## AlGaPSb (R3m, no. 160)
HSE06@PBE results
computed band gap E_g: 0.89 eV

## fcc Pd(110) surface, 6.9 Å thick film
DFT (PBEsol) results
computed band gap E_g: 0.00 eV
experimental value: bulk Pd (Fm-3m): band gap = 0 eV (a metal, no gap)

## MgGeN₂(11-20) surface (P3m1, no. 156), 6.4 Å thick film
r2SCAN meta-GGA results
computed band gap E_g: 1.46 eV
experimental value: MgGeN2 (Pna21): band gap = 4.28 eV (film, optical transmittance)

## C40 TaSi2 (P6222), (0001) surface, 6.6 Å film
DFT (PBEsol) results
computed band gap E_g: 0.00 eV
experimental value: bulk TaSi2 (P6222): band gap = 0 eV (a metal, no gap)

## Nb₂O₅ (Pbam, no. 55)
HSE06@PBE results
computed band gap E_g: 4.37 eV
experimental value: Nb2O5 (phase not stated): band gap = 3.4 eV (n-type)

## Sn₂VTaS₆TeSe (P3m1, no. 156)
HSE03 results
computed band gap E_g: 0.00 eV

## AgHF₂(11-20) surface (R-3m, no. 166), 5.6 Å thick film
DFT (PBEsol) results
computed band gap E_g: 2.01 eV

## CoMnV₂Sb₂(11-20) surface (R3m, no. 160), 8.3 Å thick film
HSE06 hybrid DFT results
remark: doubtful
computed band gap E_g: 0.59 eV

## RbLaS2 (R-3m), (11-20) surface, 8.5 Å film
optB88-vdW results
computed band gap E_g: 2.37 eV
experimental value: RbLaS2 (R-3m): band gap = 3.84 eV (doped, band edge in photoluminescence excitation)

## β-TaNO(001) surface (P2₁/c, no. 14), 10.1 Å thick film
SCAN results
computed band gap E_g: 2.09 eV
experimental value: bulk TaNO (P21/c): band gap = 2.5 eV

## LuF₃(10-10) surface (P-3m1, no. 164), 6.6 Å thick film
HSE06@PBE results
computed band gap E_g: 9.82 eV

## wurtzite InN(11-20) surface (P6₃mc, no. 186), 7.0 Å thick film
DFT-LDA results
computed band gap E_g: 0.48 eV
experimental value: bulk InN (P63mc): band gap = 0.68 eV (300 K, direct)

## ordered Ge₀.₅Si₀.₅O₂ (C222₁, no. 20)
HSE06@PBE results
computed band gap E_g: 6.12 eV

## rock salt KCl(110) surface (Fm-3m, no. 225), 20.3 Å thick film
HSE06 hybrid DFT results
computed band gap E_g: 5.56 eV
experimental value: bulk KCl (NaCl structure, Fm-3m): band gap = 8.5 eV (approximate value)

## Sc₂O₃(11-20) surface (R-3, no. 148), 5.4 Å thick film
DFT (PBEsol) results
computed band gap E_g: 3.57 eV
experimental value: bulk Sc2O3 (cubic, Ia-3): band gap = 6.0 eV

## Cd3ZnSe2Te2 (Cm), (010) surface, 8.9 Å film
rSCAN results
computed band gap E_g: 1.77 eV